Simulation summary

1. Co3Pt2 (P-3m1), -1.5% biaxial strain in the (0001) plane: rSCAN calculated band gap 0.00 eV
2. Pt<sub>5</sub>S<sub>8</sub>Se<sub>2</sub> (P-3m1), +2% axial strain in the [1-100] direction: HSE06+D3 calculated band gap 0.93 eV
3. ZnAg<sub>2</sub>Zr<sub>2</sub>F<sub>14</sub> (C2/m): mBJ calculated band gap 0.71 eV
4. HP3-SiS<sub>2</sub>, 6 GPa: WC calculated band gap 2.28 eV
5. 1T-PdSe2 (P-3m1): hybrid DFT (HSE06) calculated band gap 0.00 eV; vs measured: PdSe2 (Pbca): band gap = 0.4 eV (powder, resistivity)
6. SnIn<sub>2</sub>Ni<sub>6</sub>Sb (Pmm2): DFT (r2SCAN) calculated band gap 0.00 eV
7. BiTe (Fm-3m), -0.75% (001) biaxial strain: OFR2 calculated band gap 0.00 eV
8. CoSe (I4/m): r2SCAN+SOC calculated band gap 0.00 eV
9. Ga<sub>2</sub>AuPSe<sub>2</sub> (I-4m2), cell parameters taken from AgGa<sub>2</sub>PSe<sub>2</sub>: DFT (PBEsol) calculated band gap 0.00 eV
10. TlLaSeTe (R3m): DSH calculated band gap 2.02 eV
11. BaRh2O6 (P-31m): PBEsol+SOC calculated band gap 0.00 eV
12. Bi<sub>2</sub>GeO<sub>5</sub> (Cmc2<sub>1</sub>), -1% (100) biaxial strain: r2SCAN+D3(BJ) calculated band gap 3.02 eV; vs measured: Bi2GeO5 (orthorhombic, Cmc21): optical gap = 3.35 eV (powder, nanostructure, from absorption edge near 370 nm, nanosheet microflowers, UV-vis diffuse reflectance)
13. Si<sub>2</sub>CN<sub>4</sub> (Aea2): hybrid DFT (HSE06) calculated band gap 5.78 eV
14. CoCu<sub>2</sub>S<sub>3</sub> (Pmmn), +0.5% axial strain in the [001] direction: PBEsol+DMFT calculated band gap 0.00 eV
15. FeF<sub>4</sub> (I-42m): PBEsol+DMFT calculated band gap 1.99 eV
16. Ga<sub>2</sub>In<sub>2</sub>SSe<sub>3</sub> (Pm): vdW-DF-C09 calculated band gap 0.78 eV
17. C3ClN (P21/m), at 3 GPa: HSE06+D3 calculated band gap 4.53 eV
18. C<sub>3</sub>HClS<sub>3</sub> (P2<sub>1</sub>/c): HSE06+D3(BJ) calculated band gap 3.09 eV
19. C<sub>13</sub>H<sub>16</sub>Ru (P-1), 8 GPa: r2SCAN+rVV10 calculated band gap 3.30 eV
20. Ga<sub>3</sub>InP<sub>2</sub>Sb<sub>2</sub> (Cc): hybrid DFT (HSE06) calculated band gap 0.26 eV
21. C28H18N2O2 (P21/c), at 4.5 GPa: PBEsol+D3(BJ) (remark: doubtful: the gap is so narrow that the bands may be crossed or inverted) calculated band gap 0.05 eV; vs measured: C28H18N2O2 (P21/c): optical gap = 1.7 eV (film, UV-vis absorption edge)
22. Mo<sub>3</sub>S<sub>4</sub>Te<sub>2</sub> (P3m1), -1% (0001) biaxial strain: r2SCAN+D3(BJ) calculated band gap 0.00 eV
23. MgBeHg4Se6 (P3m1): SCAN+rVV10 calculated band gap 0.00 eV
24. Al<sub>2</sub>ZnLaGe (I4mm): hybrid DFT (HSE06) calculated band gap 0.00 eV
25. PbI<sub>2</sub> (Pnma): DFT (PBEsol) calculated band gap 2.18 eV; vs measured: PbI2 (phase not stated): band gap = 2.5 eV (bulk)
26. Mg<sub>2</sub>BeSeTe<sub>2</sub> (Imm2), +2.4% (010) biaxial strain: hybrid DFT (HSE06) calculated band gap 2.69 eV
27. CdSiP2 (I-42d), -1.5% biaxial strain in the (001) plane: RS-DDH calculated band gap 2.09 eV; vs measured: unstrained CdSiP2 (chalcopyrite, I-42d): band gap = 2.2 eV (298 K)
28. SnSi<sub>3</sub>Se<sub>8</sub> (C2): revTPSS calculated band gap 1.95 eV
29. Nb<sub>2</sub>SrO<sub>6</sub> (P-31m), -2.4% equibiaxial strain in (0001), other strain components zero: hybrid DFT (HSE06) calculated band gap 5.46 eV; vs measured: unstrained Nb2SrO6 (P21/c): band gap = 4.18 eV (powder, UV-vis diffuse reflectance absorption edge)
30. AuAgCs<sub>2</sub>S<sub>2</sub> (P-6m2): hybrid DFT (HSE06) calculated band gap 0.00 eV
31. SnGe<sub>3</sub>S<sub>2</sub>TeSe (Cm), 0.5 GPa: hybrid DFT (HSE06) calculated band gap 0.26 eV
32. Sn<sub>2</sub>Si<sub>5</sub>C (I-4), +1.2% (001) biaxial strain: LMBJ calculated band gap 0.61 eV